Computed values

At the DFT (PBEsol) level, ZnCoTe2 (P3m1) (under biaxial strain of +1.5% in the (11-20) plane) shows a volume of 25.6 Å³/atom.
According to DFT-LDA, AlSb (Pa-3) has a volume of 25.8 Å³/atom. Measurements on AlSb (F-43m) find a volume of 28.86 Å³/atom (diffraction).
At the rev-vdW-DF2 level, ordered HgSe0.5S0.5 (P-4m2) shows a volume of 28.7 Å³/atom.
At the SevenNet-0 (machine-learned potential) level, vacancy-ordered double perovskite SnRb2Cl6 (Fm-3m) shows a volume of 31.9 Å³/atom. Measurements on it find a volume of 28.94 Å³/atom (diffraction).
According to PBE+D3(BJ), In4PAs2Sb (Cm) has a volume of 29.5 Å³/atom.
According to RPBE, SiC (Pmma) (at 2 GPa) has a volume of 10.8 Å³/atom. Measurements on SiC (27-layer polytype, R3m) at ambient pressure find a volume of 10.34 Å³/atom (diffraction).
According to DFT (PBE), Ir2CoRuSi8 (P2/m) ([010] axis strained uniaxially by -1.5%) has a volume of 14.8 Å³/atom.
At the DFT (PBEsol) level, CaCu5-type Co5La ([1-100] axis strained uniaxially by +1%) shows a volume of 13.9 Å³/atom. As measured, unstrained Co5La (P6/mmm) has a volume of 14.96 Å³/atom (diffraction).